DFT results

UBN (Cmcm, orthorhombic)
functional: r²SCAN
largest spin moment within a sphere: 1.51 μB

Sr2ScOsO6 double perovskite
functional: r²SCAN
largest spin moment within a sphere: 1.32 μB
mean spin splitting in the top 1 eV of filled states: 0.006 eV
mean spin splitting in the bottom 1 eV of empty states: 0.005 eV
best other order less best altermagnet: -3.0 meV per magnetic atom
experimental value: ordered moment = 1.6 μB (powder, for Os, neutron diffraction)

CaLaFeCrO6 (Pc, monoclinic)
functional: r2SCAN+U
largest spin moment within a sphere: 3.93 μB
best other order less best altermagnet: -15 meV per magnetic atom

CeP5 (P21/m)
functional: r²SCAN
largest spin moment within a sphere: 0.95 μB

NpAl3 (Pm-3m)
functional: r²SCAN
largest spin moment within a sphere: 3.54 μB
experimental value: ordered moment = 1.2 μB (AuCu3 type, for Np, neutron diffraction or Mössbauer)

Sc4Co2RuGa (R-3m, rhombohedral)
functional: r²SCAN
largest spin moment within a sphere: 1.47 μB

Y6MnS8 (Fm-3m)
functional: r²SCAN
largest spin moment within a sphere: 4.38 μB

Ba2LaAg (P4mm, tetragonal)
functional: r²SCAN
largest spin moment within a sphere: 0.26 μB

Ba2SrNpS6 (P21/c, monoclinic)
functional: r2SCAN+rVV10
largest spin moment within a sphere: 1.60 μB
best other order less best altermagnet: -1.7 meV per magnetic atom

Mn8O13F3 (Pm, monoclinic)
functional: r2SCAN+U
largest spin moment within a sphere: 3.30 μB

Cu3TiO4 (P2/m, monoclinic)
functional: r2SCAN+U
largest spin moment within a sphere: 0.63 μB

Sr3RuN3 (P63/m, hexagonal)
functional: r²SCAN
largest spin moment within a sphere: 0.69 μB